Simulation summary

We ran r2SCAN+SOC on AsLaRu$_{2}$Si [#107] (under 2 GPa pressure) and found that its volume is 17.9 Å³ per atom.
We ran HSE06 on V$_{4}$Mo$_{3}$W intermetallic [#69] and found that its volume is 14.3 Å³ per atom.
We ran r2SCAN+D3(BJ) on MoSTe [#8] (+3% [010] uniaxial strain) and found that its volume is 22.4 Å³ per atom.
We ran rVV10 on LuNO$_{2}$Ti [#24] and found that its volume is 11.7 Å³ per atom.
We ran r2SCAN on SSeSn$_{2}$ [#141] (under 2 GPa pressure) and found that its volume is 25.1 Å³ per atom.
We ran r2SCAN on zinc cadmium mercury oxide (Zn$_{2}$Cd$_{3}$HgO$_{6}$) [#1] and found that its volume is 14.8 Å³ per atom.
We ran r2SCAN+SOC on scandium disilicide [#63] and found that its volume is 16.8 Å³ per atom. As measured, ScSi2 (P6/mmm) has a volume of 15.02 Å³/atom (diffraction).
We ran HSE12+SOC on Ta$_{5}$W intermetallic [#123] and found that its volume is 17.8 Å³ per atom.
We ran LDA+U on Mg$_{3}$Lu intermetallic [#225] and found that its volume is 22.3 Å³ per atom.
When B$_{2}$BaO$_{6}$Zr [#148] is calculated with r2SCAN, the volume is 13.1 Å³ per atom. Experimentally, B2BaO6Zr (R3c) has a volume of 13.07 Å³/atom (diffraction).
When gadolinium copper oxide (GdCuO$_{2}$) [#194] (-3% (0001) biaxial strain) is calculated with HSE06, the volume is 15.5 Å³ per atom.
We ran PBEsol on HfZr2TiO8 [Cmm2] and found that its volume is 12.0 Å³ per atom.